SrCaTi2O6 (No. 121), substitutional Pb impurity at the Sr site (Pb_Sr), 1 out of 4
functional: DFT (PBE)
calculated width of the largest electronic gap close to EF: 2.128 eV
calculated HOMO-LUMO gap: 2.128 eV

NaNbO3 (R3c), Zn substituting for Na, 25% Zn
functional: DFT (PBEsol)
calculated width of the largest electronic gap close to EF: 2.449 eV
calculated HOMO-LUMO gap: 0.000 eV
measured: NaNbO3 (Pbcm): optical gap = 3.5 eV (at an unstated temperature, by electron energy-loss spectroscopy, on a polycrystal)

WMo3Se5Te3 (No. 156), neutral antisite Se on the Te sublattice (Se_Te) (site 1 of 3), supercell of 36 atoms
functional: PBE0@PBE
calculated width of the largest electronic gap close to EF: 1.646 eV
calculated HOMO-LUMO gap: 1.646 eV

HfZrO4 (No. 11), neutral antisite Zr on the Hf sublattice (Zr_Hf), supercell of 24 atoms
functional: HSE06@PBE
calculated width of the largest electronic gap close to EF: 6.208 eV
calculated HOMO-LUMO gap: 6.208 eV

Sn4SSe7 (P3m1), Te substituting for Se (site 5 of 7), 1 in 21
functional: PBE0@PBE
calculated width of the largest electronic gap close to EF: 1.549 eV
calculated HOMO-LUMO gap: 1.549 eV

SnSi6Ge7 (R3), Bi substituting for Ge (site 3 of 3), 1 in 21
functional: GFN1-xTB (tight binding)
calculated width of the largest electronic gap close to EF: 0.390 eV
calculated HOMO-LUMO gap: 0.000 eV

Na6MnCl8 (Fm-3m)
functional: DFT (r2SCAN)
calculated width of the largest electronic gap close to EF: 3.841 eV
calculated HOMO-LUMO gap: 3.841 eV

Mg3SeTe2 (P63mc)
functional: revPBE+D3
calculated width of the largest electronic gap close to EF: 2.112 eV
calculated HOMO-LUMO gap: 2.112 eV

hexagonal Li3Sb (No. 194), neutral interstitial O (O_i), supercell of 24 atoms
functional: DFT (PBEsol)
calculated width of the largest electronic gap close to EF: 0.392 eV
calculated HOMO-LUMO gap: 0.392 eV
measured: Li3Sb (hexagonal, P63/mmc): band gap = 1.0 eV (n-type photocathode)

SiO2 (C2), As substituting for O (site 3 of 5), 1 in 16
functional: PBE0
remark: doubtful
calculated width of the largest electronic gap close to EF: 3.230 eV
measured: undoped SiO2 (phase not stated): band gap = 8.8 eV

In2Al3P2As3 (No. 8)
functional: HSE06@PBE
calculated width of the largest electronic gap close to EF: 1.540 eV
calculated HOMO-LUMO gap: 1.540 eV

HfGeTi2O8 (P3), N substituting for O (next to 1 Hf and 1 Ti), 4.17% N
functional: hybrid DFT (HSE06)
remark: doubtful
calculated width of the largest electronic gap close to EF: 2.277 eV

In2GaAlO6 (P1), neutral Ga-on-In antisite (4-fold site), 30-atom cell
functional: DFT (PBEsol)
calculated width of the largest electronic gap close to EF: 1.511 eV
calculated HOMO-LUMO gap: 1.511 eV

Al4C3 (C2/m), under +1.2% of biaxial strain in the (11-20) plane
functional: AM05
calculated width of the largest electronic gap close to EF: 1.078 eV
calculated HOMO-LUMO gap: 1.078 eV
measured: unstrained Al4C3 (R-3m): band gap = 2.0 eV (approximate value)

rock-salt PbSe
functional: DFT (PBE)
calculated width of the largest electronic gap close to EF: 0.434 eV
calculated HOMO-LUMO gap: 0.434 eV
measured: band gap = 0.26 eV (halite, 298 K)

cubic diamond (C)
functional: BLYP
calculated width of the largest electronic gap close to EF: 4.522 eV
calculated HOMO-LUMO gap: 4.522 eV
measured: band gap = 5.45 eV (diamond)